Calculated properties

CoNiCuAl3 (P3m1)
functional: EAM (force field)
bulk modulus: 86 GPa

NbNiSi (F-43m)
functional: PET-OMat-S (machine-learned potential)
bulk modulus: 181 GPa

TiSc2SrO6 (Imm2)
functional: MACE-MPA-0+D3(BJ) (machine-learned potential)
bulk modulus: 118 GPa

Fe (Im-3m), started as Fmmm
functional: SevenNet-l3i5 (machine-learned potential)
bulk modulus: 103 GPa
experiment: bulk modulus 160 GPa (bcc)

CsInS2 (I4/mcm)
functional: MACE-MPA-0 (machine-learned potential)
bulk modulus: 20 GPa

Nb2WCN2 (P3m1)
functional: SevenNet-0 (machine-learned potential)
bulk modulus: 268 GPa

CaFeO2 (P4/mmm)
functional: DFT (PBEsol)
bulk modulus: 128 GPa

InGaP2 (P-4m2), on the lattice of InGaAs2
functional: SevenNet-0 (machine-learned potential)
bulk modulus: 31 GPa

Bi3AlIn2 (P3m1)
functional: DFT (PBE)
bulk modulus: 34 GPa

SrS (Fm-3m), on the lattice of SrSe
functional: PET-MAD-S 1.6+D3(BJ) (machine-learned potential)
bulk modulus: 36 GPa
experiment: unstrained SrS (Fm-3m): bulk modulus 58 GPa

LuLaK2Te4 (C2/m)
functional: MACE-MPA-0+D3(BJ) (machine-learned potential)
bulk modulus: 27 GPa

2H ε-gallium selenide
functional: DFT-LDA
bulk modulus: 32 GPa
experiment: bulk modulus 34 GPa (give or take 2, by compression)

PbSiC2 (P3m1)
functional: DFT-LDA
bulk modulus: 161 GPa

Mn2LiNaS4 (Pm)
functional: MACE-MPA-0 (machine-learned potential)
bulk modulus: 28 GPa

Al2Ba (P4/nmm)
functional: r2SCAN meta-GGA
bulk modulus: 26 GPa

NiRuFe2 (R-3m)
functional: SevenNet-0 (machine-learned potential)
bulk modulus: 177 GPa

CdHgZn2S4 (P1), P1 order with 58% unlike pairs
functional: Stillinger-Weber (force field)
bulk modulus: 75 GPa

VTaN2 (P-6m2)
functional: PET-OMat-S (machine-learned potential)
bulk modulus: 321 GPa

B2 AuMg
functional: r²SCAN+rVV10
bulk modulus: 97 GPa

Hf3S5Se (P3m1)
functional: PBE+D3(BJ)
bulk modulus: 40 GPa

MoV4N5 (R-3m)
functional: MACE-MPA-0 (machine-learned potential)
bulk modulus: 271 GPa

cubic perovskite cesium lead fluoride, under 2 GPa
functional: PET-MAD-S 1.6+D3(BJ) (machine-learned potential)
bulk modulus: 54 GPa

Si3P4 (P31c)
functional: PET-MAD-S 1.6 (machine-learned potential)
bulk modulus: 66 GPa

NaCl-type tin monosulfide
functional: DFT-LDA
bulk modulus: 65 GPa
experiment: SnS (alpha): bulk modulus 36.6 GPa